Calculated properties

Q: What does DFT-HSE06 give for Rb₂Mn₃S₄ in Ibam, No. 72?
A: The theoretical E_g is 3.43 eV.

Task: estimate the DFT-HSE06 result for CuCoHfS4 in Imma.
Answer: theoretical E_g 1.11 eV

Q: What does DFT-HSE06 give for La₃MnInS₇ in P6₃, No. 173?
A: The theoretical E_g is 3.08 eV.

Task: estimate the DFT-HSE06 result for Ca₂Tc₂CP₂ in C2/m, No. 12.
Answer: theoretical E_g 0.00 eV

Q: What does DFT-HSE06 give for CuPdSbSe₃ in P2₁2₁2₁, No. 19?
A: The theoretical E_g is 1.07 eV.

Task: estimate the DFT-HSE06 result for MgFe₄P₁₂O₃₆ in P1, No. 1.
Answer: theoretical E_g 0.00 eV

Task: estimate the DFT-HSE06 result for C₁₃H₁₈N₈ in P1̄, No. 2.
Answer: theoretical E_g 4.05 eV

Q: What does DFT-HSE06 give for CeI₂Br₆ in C2/c, No. 15?
A: The theoretical E_g is 1.17 eV.

Q: What does DFT-r2SCAN give for AgRhO₂ in P6₃/mmc, No. 194?
A: The theoretical E_g is 0.89 eV.
Experimentally, AgRhO2 (R-3m) has a band gap of 1.7 eV (powder, diffuse reflectance).

Q: What does r2SCAN+rVV10 give for Rb₂Ra₃Br₈ in C2/m, No. 12?
A: The theoretical E_g is 4.73 eV.

Q: What does DFT-HSE06 give for KPbYCl6 in P-31c?
A: The theoretical E_g is 5.57 eV.

Task: estimate the r2SCAN+rVV10 result for C9H12N2O4 in P21.
Answer: theoretical E_g 2.96 eV